Formula  Symmetry  observed  Theory  Result
WSiC$_2$  P3m1  -  PET-MAD-S 1.6 (machine-learned potential)  modulus of rigidity (Hill average) 81.35 GPa; E$_{VRH}$ 219.1 GPa; elastic stiffness coefficient c$_{11}$ 372.6 GPa; elastic stiffness coefficient c$_{12}$ 158.7 GPa; elastic stiffness coefficient c$_{13}$ 142.3 GPa; elastic stiffness coefficient c$_{33}$ 530.6 GPa
CaZn$_3$O$_4$  Amm2  -  DFT (PBE)  modulus of rigidity (Hill average) 26.08 GPa; E$_{VRH}$ 71.99 GPa; Poisson's ratio ν$_H$ in the Hill approximation 0.380; polycrystalline P-wave velocity 5.551 km/s; v$_t$ (polycrystal) 2.441 km/s
CoTi  Pm$\bar{3}$m  shear modulus 54 GPa, Young's modulus 143 GPa, C11 203 GPa (rectangular parallelepiped resonance), C12 129 GPa (rectangular parallelepiped resonance), C44 68 GPa (rectangular parallelepiped resonance)  EAM (force field)  modulus of rigidity (Hill average) 29.99 GPa; E$_{VRH}$ 83.50 GPa; elastic stiffness coefficient c$_{11}$ 132.6 GPa; elastic stiffness coefficient c$_{12}$ 127.3 GPa; elastic stiffness coefficient c$_{44}$ 87.65 GPa; Poisson's ratio ν$_H$ in the Hill approximation 0.392
ilmenite-type MgSnO$_3$  -  -  PET-OMat-S (machine-learned potential)  modulus of rigidity (Hill average) 73.09 GPa; E$_{VRH}$ 186.6 GPa; elastic stiffness coefficient c$_{11}$ 270.1 GPa; elastic stiffness coefficient c$_{12}$ 112.6 GPa; elastic stiffness coefficient c$_{13}$ 73.72 GPa; elastic stiffness coefficient c$_{33}$ 210.2 GPa